Q: What does GGA-PBE give for the (010) surface of V3Ga [Cmmm] (6.2 Å film)?
A: The work function φ is 4.5 eV.

Q: What does GGA-PBE give for a neutral N vacancy (V_N) (5-fold site) in Ca₃BN₃ [P4/mmm] (periodic cell with 28 atoms) (remark: doubtful)?
A: The net spin magnetisation per cell is 1 μ_B.

Q: What does GGA-PBEsol give for a neutral Fe vacancy (site 1 of 3) in Fe7Co [I4/mmm] (under -2.4% of biaxial strain in the (001) plane, 32-atom cell, Co-rich)?
A: The formation energy is 2.1 eV.

Task: estimate the LDA result for a B1 HfN(1 1 0) slab (9.5-Å-thick slab).
Answer: electronic DOS in a window of about ±0.2 eV centered on the Fermi energy 0.429 states/eV per atom

Q: What does GGA-PBEsol give for a FeRu₃(0001) slab [P6₃/mmc] (6.2-Å-thick slab) (remark: doubtful)?
A: The average nearest-neighbor distance ⟨d_NN⟩ is 2.492 Å, the separation of the film's two opposite outermost atomic planes is 4.036 Å and the shortest nearest-neighbor distance is 2.461 Å.

Q: What does GGA-PBE give for a neutral In vacancy in InGaAl2N4 [Pm] (32-atom cell)?
A: The calculated largest spacing between adjacent energy levels near the Fermi level is 1.292 eV and the calculated E_LUMO − E_HOMO is 0.175 eV.

Q: What does GGA-PBE give for scheelite-type BaWO₄?
A: The volume is 18 Å³/atom.

Q: What does GGA-PBE give for a (100) film of CrO2 (about 9 Å thick, with Se for the outermost O)?
A: The net magnetic moment μ is 0.7 μB/atom.

Q: What does PBE+D3 give for rutile SnO₂ [P4₂/mnm]?
A: The calculated largest spacing between adjacent energy levels near the Fermi level is 0.990 eV and the calculated E_LUMO − E_HOMO is 0.990 eV.
Experiment gives it a band gap of 3.8 eV (rutile, powder, UV-vis-NIR diffuse reflectance).

Q: What does PBE+D3(BJ) give for a neutral Ga-on-Se antisite (site 1 of 2) in γ-GaSe [R3m] (52-atom cell)?
A: The average outward displacement of the defect's nearest neighbors is 0.088 Å and the maximum host-atom displacement Δr_max is 0.172 Å.

Task: estimate the r²SCAN result for a Si substitutional on Ge (Si_Ge) in HfZrGe₂S₂ [P4mm] (12.5% Si doping).
Answer: lattice parameter a 3.611 Å, length of lattice vector c 8.020 Å, ⟨d⟩ from the doped site to its 8 NNs 2.676 Å and lattice volume change on a per-atom basis -0.542 %

Task: estimate the SCAN result for a ZrSiSe(1 0 0) slab [P4/nmm] (9.0-Å-thick slab) (remark: doubtful: it includes the strain energy of another functional's geometry).
Answer: specific surface energy 1.7 J/m2